Computed values

Task: estimate the DFT-PBEsol result for Cd$_{2}$Fe$_{3}$Si (R-3m) (under biaxial strain of +0.8% in the (0001) plane).
Answer: V/N 13.9 Å³ per atom

Q: What does DFT-PBEsol give for WIr (P4/mmm)?
A: The V/N is 14.8 Å³ per atom.
In the lab, WIr (Pmma) shows a volume of 14.78 Å³/atom (diffraction).

Q: What does DFT (LDA) give for AlBNP (Pmm2)?
A: The V/N is 10.8 Å³ per atom.

Task: estimate the DFT-r2SCAN result for cubic RbBH$_{4}$ (F-43m).
Answer: V/N 13.8 Å³ per atom